Calculated properties

crystal & symmetry & case & functional & result & experiment \\
\hline
monoclinic silver diphosphide & #14 & - & r²SCANh & calculated energy band gap 1.3 eV & - \\
LiBF4 & I-42m & - & r²SCAN+rVV10 & shear elastic modulus 19 GPa; Young's modulus (Y) 48 GPa & - \\
monoclinic cesium thiocyanate & #8 & - & DFT (r2SCAN) & heat of formation -0.5 eV per atom & CsSCN (Pnma): formation enthalpy -50 kcal/mol, or -0.542 eV/atom (298 K, thiocyanate) \\
cubic PdAl$_{2}$ & #225 & - & DFT (r2SCAN) & heat of formation -0.6 eV per atom & - \\
tetragonal molybdenum digermanide & - & no spin & DFT (r2SCAN) & heat of formation -0.1 eV per atom & - \\
L10 FeNi & - & transition: Curie & LDA force theorem, Monte Carlo & force-theorem Curie point 1095 K & FeNi (Fm-3m): Curie temperature 770 K (disordered alloy) \\
monoclinic ruthenium tetroxide & #15 & - & DFT (r2SCAN) & V/N 16 Å^3/atom & - \\
monoclinic TlGa$_{2}$ClF$_{6}$ & #8 & - & DFT (r2SCAN) & magnetic moment per atom 0.0 Bohr magnetons per atom & - \\
KMnO2 & Pna21 & - & r²SCAN+U & magnetic moment per atom 0.0 Bohr magnetons per atom & - \\
B2 PdCu & Pm-3m & - & DFT (r2SCAN) & center of gravity of the occupied Cu d-projected DOS -1.95 eV & - \\
orthorhombic Y$_{2}$Co$_{2}$Zn & #71 & - & DFT (r2SCAN) & mass density 6.44 g/cm³; energy above the lowest-energy combination of other phases 55 meV atom⁻¹; atomisation energy per atom 4.01 eV per atom; density of states at the Fermi level 0.56 per eV per atom & - \\
ilmenite-type sodium manganese trichloride & - & - & r²SCAN with spin-orbit coupling in second variation & r2SCAN orbital moment on the atom with the largest magnetic moment 0.001 μB & - \\
LiMnFeCl6 & Pnn2 & - & r²SCAN+U & mass density 2.88 g/cm³ & - \\
tetragonal ZnMn$_{3}$Te$_{4}$ & #121 & - & r²SCAN+rVV10 & V/N 29 Å^3/atom & - \\
orthorhombic TaNiB$_{2}$ & #62 & - & DFT (r2SCAN) & B$_{0}$ 302 GPa & - \\
monoclinic CsCrCl$_{4}$ & #15 & - & DFT (PBE) & V/N 34 Å^3/atom & - \\
gamma-manganese oxyhydroxide & - & - & r²SCAN+rVV10 & mass density 4.39 g/cm³; energy above the lowest-energy combination of other phases -28 meV atom⁻¹; atomisation energy per atom 4.63 eV per atom & density 4.3 g/cm³ (monoclinic, 298 K) \\
Ca2PdN2 & Immm & - & HSEsol & calculated energy band gap 1.7 eV & - \\
Li2Mn2O5 & P-1 & - & r²SCAN+U & mass density 4.12 g/cm³ & - \\
MnNi6In & P-6m2 & - & DFT (r2SCAN) & heat of formation -0.1 eV per atom & - \\
ReFeB & Pnma & no spin & DFT (r2SCAN) & calculated energy band gap 0.0 eV & - \\
HfFeB3 & Cmcm & - & DFT (r2SCAN) & B$_{0}$ 219 GPa & - \\
monoclinic gadolinium niobate & #15 & - & r²SCAN+rVV10 & calculated energy band gap 4.1 eV & band gap 4.93 eV (monoclinic fergusonite, powder, UV-vis diffuse reflectance) \\
gamma-Be$_{2}$(BO$_{3}$)F & - & - & diffusion Monte Carlo on cohesion (with LDA's fixed nodes, against r²SCAN) & DMC correction to the cohesive energy -0.09 eV per atom & - \\
orthorhombic Li$_{3}$SmTl$_{4}$ & #63 & compare: mixture & BEEF-vdW & E$_{f}$ (BEEF-vdW) -0.198 eV per atom; standard deviation σ$_{BEEF}$ of the formation energy E$_{f}$ 0.118 eV per atom; ensemble uncertainty of the reaction energy for formation from the competing phases 14 meV atom⁻¹; proportion of ensemble members predicting it to be more stable than the competing-phase mixture 27 % & - \\
rhombohedral Li$_{2}$NiMn$_{3}$O$_{8}$ & #166 & - & PBEsol+DMFT at 600 K & magnetic-ion share of the DOS at whichever edge of that gap has the smaller share 23 % & - \\
monoclinic MnCoB$_{8}$ & #10 & - & DFT (r2SCAN) & V/N 7 Å^3/atom & - \\
orthorhombic Fe$_{3}$O$_{2}$Br$_{5}$ & #44 & - & PBE+U & magnetic moment per atom 0.0 Bohr magnetons per atom & - \\
hexagonal La$_{3}$Pt$_{2}$Sn$_{3}$ & #174 & - & DFT (r2SCAN) & V/N 27 Å^3/atom & - \\
orthorhombic NbNiB & #63 & - & DFT (PBE) & B$_{0}$ 239 GPa & - \\
cubic Cs$_{2}$PbHgF$_{6}$ & #225 & - & r²SCAN+rVV10 & magnetic moment per atom 0.0 Bohr magnetons per atom & - \\
orthorhombic EuPd$_{2}$Al & #63 & - & DFT (r2SCAN) & heat of formation -0.8 eV per atom & - \\